Calculated properties

crystal & symmetry & functional & remark & result & expt. \\
\hline
Li$_{2}$TcCl$_{6}$ & C2/m & r2SCAN+rVV10 & the magnetic order is undecided & largest site-resolved magnetic moment 1.85 μ_B; spontaneous magnetization 0.00 T; Fermi-level spin polarization magnitude 0.0 %; min(E$_{non}$-FM) − E$_{FM}$ -3 meV per magnetic atom & - \\
Au$_{2}$AlCrO$_{4}$ & R$\bar{3}$m & r2SCAN+U & - & largest site-resolved magnetic moment 2.42 μ_B; spontaneous magnetization 0.00 T; min(E$_{non}$-FM) − E$_{FM}$ -9 meV per magnetic atom & - \\
Li2CrO2F & P-3m1 & r2SCAN+U & - & largest site-resolved magnetic moment 2.41 μ_B; spontaneous magnetization 0.00 T; min(E$_{non}$-FM) − E$_{FM}$ -53 meV per magnetic atom & - \\
NiMnS2 & I-42d & DFT (r2SCAN) & - & largest site-resolved magnetic moment 3.96 μ_B; spontaneous magnetization 0.47 T; Fermi-level spin polarization magnitude 100 %; min(E$_{non}$-FM) − E$_{FM}$ 25 meV per magnetic atom & - \\
Mn$_{2}$O$_{3}$ & C2/c & r2SCAN+rVV10 & - & largest site-resolved magnetic moment 3.17 μ_B; spontaneous magnetization 0.00 T; min(E$_{non}$-FM) − E$_{FM}$ -57 meV per magnetic atom & Mn2O3 (Pbca): ordered moment 3.5 μB (for Mn, 2 K, neutron powder diffraction) \\
YRuO$_{3}$ & Cmcm & DFT (r2SCAN) & - & largest site-resolved magnetic moment 0.60 μ_B; spontaneous magnetization 0.00 T; min(E$_{non}$-FM) − E$_{FM}$ -43.8 meV per magnetic atom & YRuO3 (Pnma): ordered moment 0.33 μB (for Ru, 1.7 K, neutron powder diffraction) \\
LuScAs & P4/nmm & DFT (PBE) & - & largest site-resolved magnetic moment 0.20 μ_B; spontaneous magnetization 0.05 T; Fermi-level spin polarization magnitude 11 %; min(E$_{non}$-FM) − E$_{FM}$ 1 meV per magnetic atom & - \\
Na$_{2}$NiPdF$_{6}$ & R3 & r2SCAN+U & - & largest site-resolved magnetic moment 1.73 μ_B; spontaneous magnetization 0.00 T & - \\
UAuSi & P$\bar{6}$m2 & DFT (r2SCAN) & - & largest site-resolved magnetic moment 2.53 μ_B; spontaneous magnetization 0.00 T; Fermi-level spin polarization magnitude 0.0 %; min(E$_{non}$-FM) − E$_{FM}$ -34 meV per magnetic atom & - \\
Cu2MnSn & Fm-3m & DFT (r2SCAN) & - & largest site-resolved magnetic moment 3.98 μ_B; spontaneous magnetization 0.81 T; Fermi-level spin polarization magnitude 21 %; min(E$_{non}$-FM) − E$_{FM}$ 78 meV per magnetic atom & ordered moment 4.1 μB (Heusler, for Mn), saturation moment per atom 1.02 μB (printed as average moment per Mn atom) \\
Zn$_{2}$Cr$_{4}$SeS$_{7}$ & R3m & DFT (r2SCAN) & - & largest site-resolved magnetic moment 2.79 μ_B; spontaneous magnetization 0.55 T; min(E$_{non}$-FM) − E$_{FM}$ 3 meV per magnetic atom & - \\
Rb$_{2}$HgPdF$_{6}$ & P2$_{1}$/c & DFT (r2SCAN) & - & largest site-resolved magnetic moment 1.33 μ_B; spontaneous magnetization 0.00 T; min(E$_{non}$-FM) − E$_{FM}$ -52 meV per magnetic atom & - \\
LuMnFeO$_{4}$ & R3m & r2SCAN+U+rVV10 & - & largest site-resolved magnetic moment 4.02 μ_B; spontaneous magnetization 0.00 T; min(E$_{non}$-FM) − E$_{FM}$ -146 meV per magnetic atom & - \\
Fe$_{2}$PoO$_{5}$ & P4/mmm & r2SCAN+U & - & largest site-resolved magnetic moment 3.64 μ_B; spontaneous magnetization 0.00 T; min(E$_{non}$-FM) − E$_{FM}$ -295 meV per magnetic atom & - \\
CoNbI6 & R3 & r2SCAN+U+rVV10 & the magnetic order is undecided & largest site-resolved magnetic moment 2.59 μ_B; spontaneous magnetization 0.00 T; min(E$_{non}$-FM) − E$_{FM}$ -1 meV per magnetic atom & - \\
LiOsO$_{2}$F$_{2}$ & P$\bar{4}$2$_{1}$m & DFT (r2SCAN) & - & largest site-resolved magnetic moment 0.98 μ_B; spontaneous magnetization 0.00 T; min(E$_{non}$-FM) − E$_{FM}$ -150.5 meV per magnetic atom & - \\